Calculated properties

Crystal  Symmetry  Case  Method  Computed E_g [eV]  observed
Li4NH  I41/a  (110) surface, 8.5 Å film  HSE06@PBE  2.88  -
In2AlSb3  I-4m2  -  PBEsol+D3(BJ)  0.42  -
LaSi2NbO8(100) surface  I-4m2  10.4 Å film  DFT-PBE  2.38  -
GeSi5  P3m1  (11-20) surface, 3.9 Å film, hydrogen-capped  HSEsol  2.79  -
SrCo2As2(101) surface  I4/mmm  7.4 Å film  optB88-vdW  0.00  -
NbWO4  P21/c  -  DFT-PBE  0.00  -
ZrSe3  P21/m  -  optB88-vdW  0.00  optical gap = 1.2 eV (ZrSe3 type, optical absorption)
Zr2SiGe3  Cm  -  DFT-PBEsol  0.00  -
wurtzite GaP  P63mc  -  PBE+D3(BJ)  1.44  GaP (P63mc): band gap = 2.19 eV (nanostructure, film, 10 K, photoluminescence excitation)
rhombohedral Bi2Se3  R-3m  -  HSE06@PBE  0.52  band gap = 0.27 eV (tetradymite, 298 K)
ZnSc2N2F2  F-43m  -  HSEsol  1.48  -
zinc-blende CdSe  F-43m  (110) surface, 17.2 Å film  PBE0@PBE  2.50  bulk CdSe (sphalerite, F-43m): band gap = 1.7 eV (300 K, direct)
Ga3Al3As2PSb3(10-10) surface  P31m  12.5 Å film  PBE+D3  0.65  -
MnFePdNi(110) surface  P4mm  5.7 Å film  DFT-r2SCAN  0.00  -
Al6As3SbP2(010) surface  Cm  6.0 Å film  DFT-PBE  0.00  -
monoclinic GaAlO3  C2/m  -  DFT-PBEsol  3.15  GaAlO3 (alloy, R-3c): band gap = 6.45 eV (film, XPS energy-loss onset)